{"compound": "InGa2PSb2", "space_group": "P3m1", "method": "LDA", "volume [Å³ per atom]": 26.9}
{"compound": "tetragonal intermetallic MgPt₂In", "space_group": "#123", "method": "r²SCAN", "density [g/cm³]": 13.32, "mean distance to the nearest neighbour [Å]": 2.817, "lattice constant a [Å]": 4.180, "lattice constant c [Å]": 3.778, "mean distance from the Pt site to its 8 nearest neighbours [Å]": 2.817}
{"compound": "ScGaAl2N4", "space_group": "Pmm2", "method": "vdW-DF2", "lowest optical phonon at the zone centre (negative if imaginary) [cm⁻¹]": 154.3}
{"compound": "monoclinic Na₂YBiSe₄ (sodium yttrium bismuth selenide)", "space_group": "#10", "system": "in the Na₂AcBiSe₄ lattice", "method": "B3PW91", "theoretical band gap [eV]": 2.46}
{"compound": "rhombohedral NaScBi₂O₆ (sodium scandium bismuth oxide)", "space_group": "#146", "system": "(0001)-plane biaxial strain: -1.5%", "method": "GGA-PBEsol", "lowest optical phonon at the zone centre (negative if imaginary) [cm⁻¹]": 112.2}
{"compound": "rhombohedral BeMg₂Zn₂Te₅ (beryllium magnesium zinc telluride)", "space_group": "#160", "system": "uniaxial [1-100] strain of -2.4%", "method": "GGA-PBEsol", "remark": "without LO-TO splitting", "top optical phonon [cm⁻¹]": 471}
{"compound": "tetragonal TiV₃C₂N₂", "space_group": "#139", "system": "in the TiNb₃C₂N₂ lattice", "method": "GGA-PBEsol", "density of states within about 0.2 eV of the Fermi level [states/eV per atom]": 0.783}
{"compound": "orthorhombic intermetallic Ca₂RhPdGa", "space_group": "#44", "method": "r²SCAN", "remark": "without LO-TO splitting", "top optical phonon [cm⁻¹]": 235}
{"compound": "trigonal Sb₃GaP₄", "space_group": "#156", "method": "r²SCAN", "energy of formation [eV per atom]": 0.07}
{"compound": "trigonal NaGeO₆I", "space_group": "#149", "system": "(0001)-plane biaxial strain: -1%", "method": "PET-OMat-S (machine-learned potential)", "lowest optical phonon at the zone centre (negative if imaginary) [cm⁻¹]": 140.4}
{"compound": "rhombohedral intermetallic Pd₃InSnBi", "space_group": "#146", "method": "r²SCAN", "theoretical band gap [eV]": 0.00}
{"compound": "tetragonal Cs₂SrMnI₂Br₄", "space_group": "#139", "method": "GGA-PBEsol", "volume [Å³ per atom]": 37.7}
{"compound": "3C-SiC", "space_group": "#216", "experimental value": "volume 10.35 Å³/atom (diffraction)", "method": "LAK", "volume [Å³ per atom]": 10.4}
{"compound": "rhombohedral BaPbSe₂ (barium lead selenide)", "space_group": "#166", "method": "GGA-PBEsol", "bulk modulus [GPa]": 46}
{"compound": "rhombohedral Cd₅Sn₃Se₈ (cadmium tin selenide)", "space_group": "#166", "system": "(0001)-plane biaxial strain: -1.5%", "method": "GGA-PBEsol", "density of states within about 0.4 eV of the Fermi level [states/eV per atom]": 0.155, "energy relative to the unstrained cell [meV/atom]": 3.109, "mean in-plane stress, positive in tension [GPa]": -1.400}
{"compound": "Cd3GeN", "space_group": "Pm-3m", "method": "GGA-PBEsol", "remark": "without LO-TO splitting", "top optical phonon [cm⁻¹]": 391}
{"compound": "CaMgPd2Zn", "space_group": "I-4m2", "method": "LDA", "remark": "doubtful: it includes the strain energy of another functional's geometry", "energy of formation [eV per atom]": -0.55}
{"compound": "tetragonal Sr₂Fe₂OSe₂F₂", "space_group": "#139", "system": "at 12 GPa", "method": "OFR2", "net moment [μB per atom]": 0.78}
{"compound": "hexagonal TiN (titanium nitride)", "space_group": "#194", "system": "initial structure: NiAs type", "experimental value": "TiN (Fm-3m): volume 9.49 Å³/atom (diffraction)", "method": "LDA", "volume [Å³ per atom]": 9.4}
{"compound": "trigonal MgZn₅S₃Se₃", "space_group": "#156", "method": "GGA-PBEsol", "hole mass (harmonic mean over directions) [m_e]": 0.349, "shear modulus (Hill average) [GPa]": 27.95, "Young's modulus (Hill average) [GPa]": 73.68, "elastic constant C11 [GPa]": 112.9, "elastic constant C12 [GPa]": 48.34}
{"compound": "triclinic HgGaAlTe₃Se", "space_group": "#1", "method": "GGA-PBEsol", "longitudinal speed of sound in a polycrystal [km/s]": 3.026, "transverse speed of sound in a polycrystal [km/s]": 1.718, "elastic Debye temperature [K]": 183.0}
{"compound": "monoclinic In₅P₃AsSb", "space_group": "#8", "system": "(001)-plane biaxial strain: +2.25%", "method": "GGA-PBEsol", "volume [Å³ per atom]": 28.2}
{"compound": "Mg6TiO8", "space_group": "Fm-3m", "system": "+0.75% uniaxial strain along [001]", "method": "r²SCAN+rVV10", "volume [Å³ per atom]": 9.9}
{"compound": "monoclinic La₂Pd₄Pt₃AuAg₂", "space_group": "#6", "method": "HSE", "density of states within about 0.4 eV of the Fermi level [states/eV per atom]": 0.499, "energy of mixing from LaPd2Pt2Ag and LaPd2Au2Ag in the Imm2 structure [meV/atom]": 2.660}
{"compound": "tetragonal Rb₂Ca₂SbBi", "space_group": "#99", "system": "uniaxial [100] strain of +3%", "method": "GGA-PBEsol", "lowest optical phonon at the zone centre (negative if imaginary) [cm⁻¹]": 39.21}
{"compound": "tetragonal intermetallic CaAl₃Zn", "space_group": "#107", "method": "SevenNet-0 (machine-learned potential)", "bulk modulus [GPa]": 59}
{"compound": "Mg2NiN2", "space_group": "C2/m", "method": "GGA-PBEsol", "density of states within about 0.2 eV of the Fermi level [states/eV per atom]": 0.225}
{"compound": "orthorhombic SrSn₄Se₅ (strontium tin selenide)", "space_group": "#71", "system": "uniaxial [010] strain of -1%", "method": "r²SCAN", "volume [Å³ per atom]": 27.9}
{"compound": "rhombohedral Ba₃Mg₃Sb₂AsH₃", "space_group": "#146", "method": "r²SCAN", "energy of formation [eV per atom]": -0.94}
{"compound": "monoclinic Ba₂Sb₂O₅", "space_group": "#14", "method": "r²SCAN", "lattice constant a [Å]": 7.212, "lattice constant b [Å]": 7.578, "lattice constant c [Å]": 5.966, "density [g/cm³]": 6.120, "mean distance to the nearest neighbour [Å]": 2.120, "β of the conventional cell [°]": 95.44}
{"compound": "rhombohedral intermetallic Pd₂CuSn₄", "space_group": "#166", "method": "LDA", "energy of formation [eV per atom]": -0.30}
{"compound": "monoclinic Lu₂Ti₂O₇ (lutetium titanium oxide)", "space_group": "#12", "system": "uniaxial [001] strain of +1.5%", "method": "r²SCAN", "energy relative to the unstrained cell [meV/atom]": 1.287, "uniaxial stress, positive in tension [GPa]": 1.953}